| Compound | Symmetry | Case | lab value | Functional | Remark | Magnetic moment per atom [μB per atom] |
|---|---|---|---|---|---|---|
| tetragonal Ce2AsCl2I | P4mm | uniaxial strain ε = +3% along [001] | - | optB86b-vdW | - | 0.3 |
| trigonal MoSbF6 | P3 | - | - | HSE06 | not the ground state | 0.4 |
| WMnSe4 | C2/m | - | - | HSE06 | - | 0.5 |
| Pd3Fe2Co | Cm | - | - | BEEF-vdW | - | 1.4 |
| MnFeGe | Pmmn | at 4 GPa | - | PBEsol | - | 1.6 |
| orthorhombic WRu4Co3 | Cmm2 | under 1.5 GPa | - | r²SCAN | - | 0.4 |
| rhombohedral AgMnTe2 | R3m | - | - | LDA | not the ground state | 0.6 |
| tetragonal RbLi2CrO4 | I-42m | spins antiparallel between neighbouring (001) planes | - | HSE06 | - | 0.0 |
| orthorhombic NiSeO3 | Pnma | -4.5% biaxial strain parallel to (001) | - | B1WC | not the ground state | 0.4 |
| trigonal CoPt2Cu2 | P-3m1 | uniaxial strain ε = -2.4% along [0001] | - | OFR2 | - | 0.4 |
| monoclinic VTa2Se4 | C2/m | - | - | PBEsol | - | 0.3 |
| tetragonal GdRu2Si2 | I4/mmm | - | saturation moment per atom 1.4 μB (ThCr2Si2-type tetragonal, forced ferromagnetic, single crystal, 5 K, magnetization) | PBEsol+U+SOC | - | 1.4 |
| rhombohedral Zr2Ti3Cr | R-3m | - | - | OFR2 | - | 0.3 |
| tetragonal Sr2IrO4 | I4/mmm | - | Sr2IrO4 (I41/acd): saturation moment per atom 0.02 μB (weak ferromagnetic net moment from canted spins) | LDA | - | 0.0 |
| trigonal FeRh2Pt3 | P3m1 | - | - | r²SCAN | - | 0.8 |
| CrSBr | C2/m | - | CrSBr (orthorhombic layered van der Waals, Pmmn): saturation moment per atom 0.9167 μB (single crystal, in a saturating field, magnetization) | r²SCAN+rVV10 | - | 1.0 |